{"compound": "trigonal Ge2VBiS5", "space_group": "P3m1", "system": "under an applied pressure of 1.5 GPa", "method": "LDA", "largest atomic spin magnetic moment [μ_B]": 2.369}
{"compound": "orthorhombic CsNbWO6", "space_group": "Imma", "method": "PBEsol", "electron band mass [mₑ]": 0.79}
{"compound": "tetragonal FeCo7", "space_group": "P4/mmm", "system": "uniaxial strain ε = -1% along [100]", "method": "vdW-DF-C09", "DOS within ~0.2 eV of E_F [states/eV per atom]": 1.159, "spin polarization ratio near the Fermi energy [%]": -57.86, "largest atomic spin magnetic moment [μ_B]": 2.554}
{"compound": "MnBr2", "system": "free-standing 2D crystal", "method": "PET-OMat-S (machine-learned potential)", "lowest Γ-point phonon frequency excluding acoustic modes (imaginary reported as negative) [cm⁻¹]": 77.21}
{"compound": "m-Li2ZrO3", "system": "-0.5% biaxial strain parallel to (001)", "method": "PBE", "computed min. direct gap [eV]": 3.940, "measured": "unstrained Li2ZrO3 (C2/c): smallest direct gap = 5.5 eV (powder, UV-vis diffuse reflectance)"}
{"compound": "ordered Bi2S1.5Se1.5", "system": "free-standing 2D crystal", "method": "PBE", "unit-cell edge length a [Å]": 4.116, "lattice constant b [Å]": 7.121, "average nearest-neighbor distance [Å]": 2.826, "thickness t measured between outermost atomic centres [Å]": 7.115}
{"compound": "monoclinic KCoSn3O8", "space_group": "Cm", "method": "PBE+U", "largest atomic spin magnetic moment [μ_B]": 0.000}
{"compound": "orthorhombic Sr2PdO3", "space_group": "Immm", "method": "r2SCAN", "remark": "without LO-TO splitting", "highest-frequency Γ mode without LO–TO splitting [cm⁻¹]": 628}
{"compound": "tetragonal ZnSn3O4", "space_group": "P4mm", "method": "LDA", "remark": "doubtful: it includes the strain energy of another functional's geometry", "E_form [eV/atom]": -1.42}
{"compound": "orthorhombic KTi2VF10", "space_group": "Fdd2", "method": "r2SCAN", "net magnetization [Bohr magnetons per atom]": 0.28}
{"compound": "trigonal NiCuSn3", "space_group": "P3m1", "method": "PBE", "average volume per atom [Å³/atom]": 20.8}
{"compound": "HfSnO4", "space_group": "P4/mmm", "method": "GW (G0W0 from LDA)", "computed band gap E_g [eV]": 2.12}
{"compound": "monoclinic InSb3Te6", "space_group": "Cm", "method": "PBEsol+D3(BJ)", "remark": "doubtful: the gap is so narrow that the bands may be crossed or inverted", "computed band gap E_g [eV]": 0.14}
{"compound": "In3NAsSb", "space_group": "P3m1", "method": "PBEsol", "unit-cell edge length a [Å]": 4.106, "unit-cell edge length c [Å]": 20.86, "ρ [g/cm3]": 6.053, "average nearest-neighbor distance [Å]": 2.446, "shortest As–X distance (X in the first shell) [Å]": 2.567, "distance from arsenic to the furthest atom in its first coordination sphere [Å]": 2.611}
{"compound": "monoclinic Hf2Zr3Ti2N7", "space_group": "C2/m", "system": "uniaxial strain ε = -1% along [001]", "method": "SevenNet-0 (machine-learned potential)", "strain energy per atom [meV/atom]": 1.131, "σ_uniaxial (tensile > 0) [GPa]": -3.207}
{"compound": "hexagonal TiSiO4", "space_group": "P-6m2", "method": "PBE", "remark": "doubtful", "electron band mass [mₑ]": 6.70}
{"compound": "cubic Li3P", "space_group": "Fm-3m", "method": "PBEsol", "remark": "doubtful", "average nearest-neighbor distance [Å]": 2.570, "mean distance d_avg of the 8 nearest atoms from the P site [Å]": 2.570}
{"compound": "rhombohedral In2GaAlO6", "space_group": "R3", "method": "PBE+D4", "electron band mass [mₑ]": 0.22}
{"compound": "orthorhombic Al2B2N3P", "space_group": "Amm2", "method": "PET-OMAD-S (machine-learned potential)", "lowest Γ-point phonon frequency excluding acoustic modes (imaginary reported as negative) [cm⁻¹]": 55.91}
{"compound": "tetragonal BaSrTi2O6", "space_group": "I4mm", "method": "r2SCAN", "remark": "doubtful: it includes the strain energy of another functional's geometry", "E_form [eV/atom]": -3.44}
{"compound": "trigonal Rh4CoAl3", "space_group": "P3m1", "method": "PET-OMat-S (machine-learned potential)", "remark": "without LO-TO splitting", "highest-frequency Γ mode without LO–TO splitting [cm⁻¹]": 371}
{"compound": "fluorite-type CoSi2", "space_group": "Fm-3m", "system": "+2.4% axial strain along [111] at fixed cross-section", "method": "PBE", "DOS within ~0.2 eV of E_F [states/eV per atom]": 0.349, "average electron speed at the Fermi level [10⁵ m/s]": 7.359}
{"compound": "rhombohedral GeSb2Se2Te2", "space_group": "R-3m", "method": "r2SCAN+rVV10", "remark": "doubtful: it includes the strain energy of another functional's geometry", "E_form [eV/atom]": 0.00}
{"compound": "spinel Sn3N4", "space_group": "Fd-3m", "method": "GLLB-SC", "computed band gap E_g [eV]": 1.42, "measured": "band gap = 1.6 eV (γ, spinel, direct, approximate)"}
{"compound": "trigonal ordered In0.5Ga0.5N", "space_group": "P3m1", "method": "GW (G0W0 from PBE)", "computed min. direct gap [eV]": 0.954, "measured": "In0.5Ga0.5N (alloy, wurtzite, P63mc): band gap = 1.75 eV (film, 295 K, optical absorption)"}
{"compound": "SnZrSe4", "space_group": "P-3m1", "method": "LDA", "E_form [eV/atom]": -0.85}
{"compound": "TiS3", "space_group": "P21/m", "system": "+1.5% biaxial strain in the (001) plane", "method": "PBE+D3(BJ)", "computed min. direct gap [eV]": 0.351, "measured": "unstrained TiS3 (P21/m): band gap = 0.9 eV (77 K, photocurrent spectroscopy)"}
{"compound": "Ti4VCN4", "space_group": "Immm", "system": "-1.6% biaxial strain in the (001) plane", "method": "PBEsol", "average volume per atom [Å³/atom]": 9.0}
{"compound": "monoclinic Li4SiGeO6", "space_group": "Cm", "system": "+2.4% axial strain along [001] at fixed cross-section", "method": "GLLB-SC", "computed min. direct gap [eV]": 7.529}
{"compound": "trigonal ScIn2YN4", "space_group": "P3m1", "method": "PET-MAD-S 1.6 (machine-learned potential)", "elastic stiffness c44 [GPa]": 53.97, "Poisson's ratio (Hill)": 0.349, "v_L (polycrystal) [km/s]": 5.506, "v_t (polycrystal) [km/s]": 2.654, "Debye temperature from elastic wave velocities [K]": 354.0}
{"compound": "monoclinic In2Al2S3Se", "space_group": "Pm", "system": "+0.75% biaxial strain parallel to (010)", "method": "GW (G0W0 from PBE)", "computed band gap E_g [eV]": 2.09}
{"compound": "orthorhombic Cd2SeSO8", "space_group": "Amm2", "system": "-1.6% biaxial strain parallel to (001)", "method": "PBE+D3(BJ)", "hole conductivity effective mass (directional harmonic mean) [mₑ]": 1.625, "strain energy per atom [meV/atom]": 3.152, "mean in-plane normal stress in the tension-positive convention [GPa]": -2.288}